When Mg3Zn5S5Te3 (space group P3m1, No. 156) is calculated with DFT (PBEsol), the formation energy is -0.80 eV/atom.

When LaZnSn2 (space group P4/nmm, No. 129) is calculated with DFT (PBEsol), the density of states within about 0.2 eV of the Fermi level is 0.452 states/eV per atom, the shear modulus (Hill average) is 36.65 GPa, the Young's modulus (Hill average) is 91.95 GPa, the elastic constant C11 is 114.3 GPa, the elastic constant C12 is 43.14 GPa and the elastic constant C13 is 46.03 GPa.

When Ag2HgGeTe4 (space group I-42m) (+1% biaxial strain in the (100) plane) is calculated with HSE06 hybrid DFT, the calculated smallest direct gap is 0.213 eV, the energy relative to the unstrained cell is 1.084 meV/atom and the mean in-plane stress, positive in tension is 0.495 GPa.

We ran r2SCAN meta-GGA on Bi2O2Te (space group I4/mmm) and found that its lattice constant a is 3.989 Å, its lattice constant c is 12.79 Å, its density is 9.426 g/cm³, its mean distance to the nearest neighbour is 2.561 Å, its shortest distance from O to its first shell of neighbours is 2.341 Å and its longest distance from O to its first shell of neighbours is 2.341 Å. In the lab, it shows a = 3.98, c = 12.7 Å (tetragonal layered).